DFT results

| Compound | Space group | Case | Theory | Remark | Result | experiment |
|---|---|---|---|---|---|---|
| VAg2PO6 | C2/m, #12 | - | r2SCAN | - | volume 12.2 Å3/atom | volume = 12.33 Å³/atom (diffraction) |
| IrCa2O4 | I4/mmm, #139 | - | PBEsol | - | volume 12.7 Å3/atom | IrCa2O4 (P-62m): volume = 11.70 Å³/atom (diffraction) |
| B19 RhMo | Pmma, #51 | - | r2SCAN | - | volume 14.5 Å3/atom | - |
| VS2 | P42/mnm, #136 | - | PBEsol | - | D(E) averaged from about 0.2 eV below to about 0.2 eV above E_F 0.813 states/eV per atom | - |
| CuAuPt4Co2 | P4mm, #99 | - | r2SCAN | - | ΔE_f -0.11 eV/atom | - |
| C14H12N2O4 | P-1, #2 | - | rVV10 | without LO-TO splitting | top zone-centre optical mode 3147 cm-1 | - |
| PtCaN | P42/mmc, #131 | - | PBEsol | - | K_0 118 GPa | - |
| ZnPb3S3Se | R3m, #160 | - | HSE06 | - | computed electronic band gap 0.57 eV | - |
| Be2CdS3 | Cc, #9 | keeping the MgBe2S3 lattice | LC-ωPBE | - | threshold energy for strong absorption (10 per micrometer) 9.357 eV; reflectance at 589 nm 10.08 %; index of refraction at 589 nm 1.930; extinction coefficient k at 589 nm 0.000; index of refraction at 193 nm 2.136; extinction coefficient k at 193 nm 0.000 | - |
| stannite SnCoCu2S4 | - | - | WC | not the ground state | magnetic moment per atom 0.31 μ_B/atom | - |
| GeSe2 | I-42d, #122 | under an applied pressure of 2 GPa | r2SCAN | - | harmonic mean of the directional hole effective masses 0.413 m₀ | - |
| Mn2Ni2PdCu | I4mm | - | PBEsol | - | volume 12.3 Å3/atom | - |
| GaRu | Immm, #71 | - | PBEsol | - | D(E) averaged from about 0.2 eV below to about 0.2 eV above E_F 0.742 states/eV per atom; mean magnitude of the group velocity on the Fermi surface 4.286 10⁵ m/s; shear modulus (VRH average) 73.73 GPa; Hill-averaged Young's modulus 197.7 GPa; Voigt-Reuss-Hill Poisson ratio ν_VRH 0.341; polycrystalline longitudinal elastic wave velocity v_l 5.498 km/s | - |
| GaRh5P | P4/mmm, #123 | - | PBEsol | without LO-TO splitting | top zone-centre optical mode 361 cm-1 | - |
| GeCl3 | R-3, #148 | - | LDA | doubtful | harmonic mean of the directional hole effective masses 1.847 m₀ | - |
| HfSnSe2Te2 | Pm | - | r2SCAN+D3(BJ) | - | D(E) averaged from about 0.4 eV below to about 0.4 eV above E_F 0.266 states/eV per atom | - |
| Fe2Co3Mn4 | C2/m | - | PBEsol | doubtful | magnetic moment per atom 0.01 μ_B/atom | - |
| ZrTi2GeO8 | Cm | at 5 GPa | r2SCAN | doubtful | harmonic mean of the directional hole effective masses 4.566 m₀ | - |
| ZnHgMg2S4 | I-42m, #121 | under +2.25% shear between [100] and [001] | r2SCANh | - | computed electronic band gap 2.76 eV | - |
| TaHfScO6 | P-31c, #163 | - | r2SCAN | - | K_0 183 GPa | - |
| YAl3B4O12 | R32 | at 16 GPa | HSE06 | - | computed min. direct gap 7.623 eV | YAl3B4O12 (R32) at ambient pressure: optical gap = 7.5 eV (ultraviolet transmission cutoff) |
| MnFeCo2Ni | Fmm2 | +2.4% biaxial strain in the (001) plane | r2SCAN | - | magnetic moment per atom 2.02 μ_B/atom | - |
| Co4RuNb | F-43m, #216 | (111) in-plane biaxial strain of +1.5%, no out-of-plane cell relaxation | rSCAN | - | computed electronic band gap 0.00 eV | - |
| ordered Cd0.75Zn0.25S | R-3m, #166 | - | PBEsol | - | volume 18.7 Å3/atom | - |